Calculated properties

TiTaC2 [R-3m], (11-20) surface, 7.7 Å film by DFT-PBE => calculated band gap 0.00 eV
cubic Cs₂I₆Sn [Fm3̄m] by DFT-PBE => calculated band gap 0.00 eV
monoclinic Ni₄Pt₃(100) surface [C2/m], 10.7 Å film by DFT-r2SCAN => calculated band gap 0.00 eV
CdGePAs [R3m], (11-20) surface, 4.1 Å film by DFT-PBE => calculated band gap 1.18 eV
tetragonal CdNa₂SnTe₄(100) surface [I4̄2m], 8.2 Å film by HSE06@PBE => calculated band gap 1.74 eV
cubic SSnTe(001) surface [F4̄3m], 11.3 Å film by DFT-PBEsol => calculated band gap 0.00 eV
BaSrZr2O6 [Pmn21] by WC => calculated band gap 3.45 eV
trigonal AsCs₃I₉Sb [P3m1] by LAK => calculated band gap 1.58 eV
CuPt-ordered InAs₀.₅Sb₀.₅(112̄0) surface [R3m], 4.5 Å film by DFT-r2SCAN => calculated band gap 1.56 eV; vs experiment: InAs0.5Sb0.5 (alloy, zinc blende, F-43m): band gap = 0.11 eV (film, 5 K, magneto-infrared transmission)
Ge₅P₆Si, isolated sheet by GLLB-SC => calculated band gap 2.43 eV
cubic LuMg₃(111) surface [Pm3̄m], 5.2 Å film by DFT (LDA) => calculated band gap 0.00 eV
monoclinic Cu₃KS₂(100) surface [C2/m], 6.6 Å film by PBE+D3 => calculated band gap 0.00 eV; vs experiment: bulk Cu3KS2 (C2/m): band gap = 1.46 eV (powder, UV-vis absorption)
monoclinic HfPtSe₄ [C2/m], isolated sheet, 1 layer by HSE06@PBE => calculated band gap 1.21 eV
rhombohedral AgAsBiI(112̄0) surface [R3m], 10.4 Å film by DFT-r2SCAN (remark: doubtful: the cells may differ in a second way, such as a distortion that only some of them made, so their differences needn't come from the stated change) => calculated band gap 1.01 eV
trigonal GeSe₆Sn₂ [P3̄1m] by DFT-PBE => calculated band gap 0.16 eV
trigonal ordered In₀.₅Al₀.₅N [P3m1] by DFT-PBE => calculated band gap 0.88 eV; vs experiment: In0.5Al0.5N (alloy, wurtzite, P63mc): optical gap = 2.56 eV (film, sputtered on sapphire, degenerate n-type 10^20-10^21 cm-3, Burstein-Moss shifted)
Rb8SnGeS8 [F-43m] by LAK => calculated band gap 2.67 eV
orthorhombic GeSiW(010) surface [Cmcm], 4.0 Å film by PW91 => calculated band gap 0.00 eV
monoclinic ordered Sn₀.₅Ge₀.₅Te(010) surface [Cm], 6.4 Å film by DFT-PBEsol => calculated band gap 0.27 eV
monoclinic ordered Ga₀.₄Al₀.₆Sb [C2] by HSE06@PBE => calculated band gap 1.45 eV
Mn [Im-3m] by DFT-PBE (remark: doubtful) => calculated band gap 0.00 eV; vs experiment: Mn (β, P4132): band gap = 0 eV (metallic, no gap)
trigonal SSeSn [P3m1], isolated sheet, 1 layer by HSE06@PBE => calculated band gap 1.59 eV; vs experiment: SSeSn (alloy, P-3m1): band gap = 1.59 eV (nanostructure, diffuse reflectance)
Hf3ZrSe8 [C2/m] by PBE+D3(BJ) => calculated band gap 0.18 eV
r-BN [R3m], isolated sheet, 1 layer by HSE06@PBE => calculated band gap 5.66 eV; vs experiment: BN (R3m): optical gap = 6.15 eV (film, 1 layer, 4 K, deep-UV reflectance contrast)